Simulation summary

Au1 Mg1 Sr2 (110) (#123), 8.1 Å thin film
functional: PET-OMat-S (machine-learned potential)
surface energy: 0.41 J m⁻²

Fe6Co2N (I4/mmm), (101) surface, 4.1 Å film
functional: r²SCAN
DOS within ~0.2 eV of EF: 0.546 states/eV per atom
spin polarization near EF: -46.87 %
highest spin magnetic moment among all atomic sites: 2.997 μB

ordered Zr1.75Ti0.25Co (#74), long dopant–dopant distance
functional: GGA-PBEsol
DOS within ~0.4 eV of EF: 1.214 states/eV per atom
binding energy Eb of the defect pair (negative for attraction): 0.069 eV

AuCuIn4 (P4/mmm), (101) surface, 14.8 Å film
functional: GGA-PBEsol
surface energy: 0.75 J m⁻²

Mo2 S4 Te2 W1 (#8)
functional: HSE06+D3
computed minimum direct band gap: 1.990 eV

Bi1 Cu2 Sc2 (#127), neutral Sc antisite on the Bi site, 30-atom simulation cell, with respect to the elemental phases
functional: r²SCAN
E_form: 0.87 eV

Ti10Ga6C (P-31m), Ta substituting for Ti (site 1 of 3), 3.33% Ta
functional: GGA-PBEsol
DOS within ~0.4 eV of EF: 0.898 states/eV per atom

Au1 Cu5 (10-10) (#189), 15.6 Å thin film
functional: WC
E_vac − EF: 4.50 eV

Ca5ZnIn4 (P4/mmm), (110) surface, 8.0 Å film
functional: LDA
remark: doubtful: the cells may differ in a second way, such as a distortion that only some of them made, so their differences needn't come from the stated change
E_vac − EF: 3.05 eV

O4 Ti1 W1 (100) (#18), 11.6 Å thin film
functional: GGA-PBEsol
DOS within ~0.2 eV of EF: 0.385 states/eV per atom

Au4 Mg1 Sc1 Zn2 (#166), neutral Au antisite on the Zn site, 32-atom simulation cell, with respect to the elemental phases
functional: r²SCAN
E_form: -0.10 eV

Ho2O3 (P-3m1), (0001) surface, 11.5 Å film
functional: GGA-PBEsol
remark: not the ground state
E_vac − EF: 4.96 eV
experiment: Ho2O3 (Ia-3): work function 2.3 eV (apparent, from Richardson plot, thermionic emission)

Cu2 O1 Ti3 (001) (#213), 10.0 Å thin film
functional: BEEF-vdW
remark: doubtful: it includes the strain energy of another functional's geometry
surface energy: 2.02 J m⁻²

Zn3Ta2O8 (C2/c), In substituting for Zn (site 1 of 2), 1 in 6
functional: HSE
computed widest gap in the density of states around EF: 4.179 eV
computed energy of the lowest unoccupied state relative to the highest occupied state: 0.000 eV
experiment: undoped Zn3Ta2O8 (C2/c): band gap 4.5 eV (powder, UV-Vis diffuse reflectance)

delafossite silver aluminum oxide (#166), H atom occupying an O lattice site, site fraction 1/14
functional: r²SCAN
lattice constant a: 2.884 Å
c lattice constant: 18.70 Å
average bond length at the dopant site (4 nearest neighbors): 2.140 Å
ΔV/V (per-atom volumes): 1.996 %

2H-tantalum(IV) sulfide (#194), La atom occupying a Ta lattice site, site fraction 1/8
functional: HISS
remark: doubtful: the cells may differ in a second way, such as a distortion that only some of them made, so their differences needn't come from the stated change
DOS within ~0.4 eV of EF: 0.221 states/eV per atom

Co1 Cu4, slab model of the (0001) surface, around 10 Å thick, {111} surface in the parent cubic setting
functional: r²SCAN
magnetic moment per atom: 0.35 Bohr magnetons per atom

MnIr2Al3 (P4/mmm), (110) surface, 8.3 Å film
functional: HSE12
E_vac − EF: 4.90 eV

Al4 Nb1 Ni2 Ta1 (010) (#8), 5.6 Å thin film
functional: HSE
E_vac − EF: 4.36 eV

S6 Sn2 Ti1 (#162), nanosheet, 1-layer
functional: HSE06+D3
E_vac − E_CBM: 5.94 eV

Ba2 Bi1 Fe1 O6 (110) (#225), 11.7 Å thin film
functional: GGA-PBEsol
remark: not the ground state
E_vac − E_CBM: 4.41 eV

L12 PtNi3 (111) (#221), 6.2 Å thin film
functional: r²SCAN
DOS within ~0.2 eV of EF: 0.938 states/eV per atom
spin polarization near EF: -81.16 %
highest spin magnetic moment among all atomic sites: 1.021 μB
atomic orbital magnetic moment (most magnetic element): 0.038 μB

La2 Rh2 Zn1 (001) (#15), 11.5 Å thin film
functional: BEEF-vdW
E_vac − EF: 3.64 eV

Nb1 O8 Sc2 V1 (#38)
functional: r²SCAN
median photon energy of the optical transitions: 7.433 eV
formation energy referenced to the Cmcm phases of ScVO4 and ScNbO4: 6.778 meV atom⁻¹

Ag1 Hg2 In1 Te4 (#121)
functional: r2SCAN+D3(BJ)
computed energy of the lowest unoccupied state relative to the highest occupied state: 0.000 eV

Cr1 Mn1 Pd6 (#123), Fe atom occupying a Cr lattice site, site fraction 1/4
functional: r²SCAN
DOS within ~0.4 eV of EF: 0.993 states/eV per atom
spin polarization near EF: 10.42 %
net μ_spin per cell: 34.9 μB
highest spin magnetic moment among all atomic sites: 4.296 μB

Al4 Cu1 Rh3 (#47), neutral Rh antisite on the Al site (next to 8 Rh), 32 atoms/cell
functional: LDA
DOS within ~0.4 eV of EF: 0.456 states/eV per atom

O6 Sn1 Ti2 (10-11) (#162), 12.4 Å thin film
functional: HSE
average nearest-neighbor distance ⟨dNN⟩: 1.880 Å
distance between the top and bottom atomic planes of the slab: 11.67 Å
minimum atomic pair distance r_min: 1.761 Å

Ag2MnSnS4 (I-42m), Pb substituting for Ag, 1 in 8
functional: HSE
remark: doubtful: it includes the strain energy of another functional's geometry
substitutional energy: 1.21 eV

rubidium difluoroiodate (100) (#29), 4.2 Å thin film
functional: HSE
average nearest-neighbor distance ⟨dNN⟩: 2.022 Å
distance between the top and bottom atomic planes of the slab: 2.490 Å
minimum atomic pair distance r_min: 1.756 Å

Pb2STe (Pmc21), In substituting for Pb (6-fold site), 1 in 16
functional: PET-OMat-S (machine-learned potential)
substitutional energy: 0.43 eV

Cl4 Cs2 Yb1 (#139)
functional: r²SCAN
formation energy per atom: -2.58 eV/atom